First-principles data

* (111)-oriented carbon surface (Fd-3m), 12.3-Å-thick slab passivated with hydrogen: rSCAN electron affinity χ 0.6 eV
* Ge₅Sn (P3m1), neutral Ge self-interstitial (Geᵢ), 24-site supercell, μ_Ge at the Ge-rich limit: GGA-PBE E_form 2.6 eV
* Hf2CN (P-3m1), (10-10) surface, 11.0 Å film: r2SCAN+SOC density of states N(E) averaged over approximately EF ± 0.2 eV 0.455 states/eV per atom
* (10-10)-oriented FH₄N surface (P6₃mc), slab thickness = 3.8 Å: HSEsol E_vac − E_VBM 8.0 eV
* antifluorite Rb2S (Fm-3m): HSE06@PBE computed min. direct gap 3.288 eV
* CuPt-ordered GaInSb₂, neutral Ga on the Sb site (GaSb) (next to 1 Ga and 3 In), 28-atom simulation cell: HSE (remark: doubtful) total spin magnetic moment of the cell 0.000 Bohr magnetons
* Ti2SiGe (P2/m), neutral Si-on-Ge antisite, 24-atom cell, from the pure elements: r²SCAN E_form -0.1 eV
* KCu3S2 (C2/m), (100) surface, 19.8 Å film: PET-OMAD-S (machine-learned potential) surface energy 0.5 J m-2
* gold, (110) thin film, approximately 13 Å thick, with Pd on the outermost Au sites: GGA-PBE electron work function 4.6 eV
* ZnTe (F-43m), (110) surface, 4.4 Å film: HSE06@PBE E_vac − E_VBM 5.9 eV; vs measured: ionisation energy = 5.75 eV ((110) face)
* Ga₂PSb (R3m): GGA-PBE density of states N(E) averaged over approximately EF ± 0.2 eV 0.048 states/eV per atom
* Ba₂BiO₆Ta (I4/m), neutral vacancy on the O sublattice (VO) (5-fold site), 30-atom supercell, elemental reference states: GGA-PBE E_form 4.6 eV
* Ca₂OSe (P4/mmm): SCAN (remark: doubtful: the cell and its end members may not have kept one structure) mixing energy relative to CaSe and CaO in the Fm-3m structure 442.4 meV per atom
* As₅SbSr₃Zn₆ (P31m): PET-OMAD-S (machine-learned potential) bulk modulus 56 GPa
* defect chalcopyrite zinc gallium sulfide, neutral vacancy on the Ga sublattice (VGa) (site 2 of 2), 35-atom simulation cell: GGA-PBEsol total spin magnetic moment of the cell 3 Bohr magnetons, maximum atom-resolved spin moment 0.324 Bohr magnetons
* Al₂N₄ScY (I-4m2): LDA harmonic mean of the directional hole effective masses 0.443 m_e, max. Γ phonon freq. (computed cell) 687.6 1/cm
* (100)-oriented CdKSb surface (P4/nmm), slab thickness = 4.8 Å: r²SCAN electron affinity χ 2.1 eV
* Mo₄S₅Se₃ (P3m1), neutral vacancy on the S sublattice (VS) (site 1 of 5), 36-atom supercell, elemental reference states: PET-OMat-S (machine-learned potential) (remark: doubtful: it includes the strain energy of another functional's geometry) E_form 2.9 eV
* (001)-oriented rock salt stannous selenide surface (Fm-3m), slab thickness = 9.0 Å: HSE E_vac − E_VBM 4.3 eV; vs measured: SnSe (orthorhombic (GeS-type, Pnma)): ionisation energy = 4.92 eV ((100) face, XPS secondary cut-off)
* Ag₆InZn (P4/mmm), neutral vacancy on the In sublattice (VIn), 32-atom supercell, elemental reference states: GGA-PBEsol (remark: doubtful: it includes the strain energy of another functional's geometry) E_form 1.6 eV
* Mg₅O₆Zn (C2/m), neutral vacancy on the Mg sublattice (VMg) (site 3 of 3), 24-atom simulation cell: GGA-PBE average displacement of first-nearest-neighbor atoms away from the defect site 0.121 Å, largest atomic shift in the host crystal 0.143 Å
* (100)-oriented AgLiSe surface (P2₁), slab thickness = 4.1 Å: GGA-PBEsol electron affinity χ 2.7 eV
* MgZn3Cl8 (P1), S substituting for Cl (site 4 of 8), 1 in 16: vdW-DF-C09 computed maximum gap around the Fermi energy 3.116 eV, computed energy of the lowest unoccupied state relative to the highest occupied state 0.693 eV
* platinum disulphide (P-3m1), isolated sheet, N = 4 layers: optB88-vdW cleavage energy Ecl 0.5 J m-2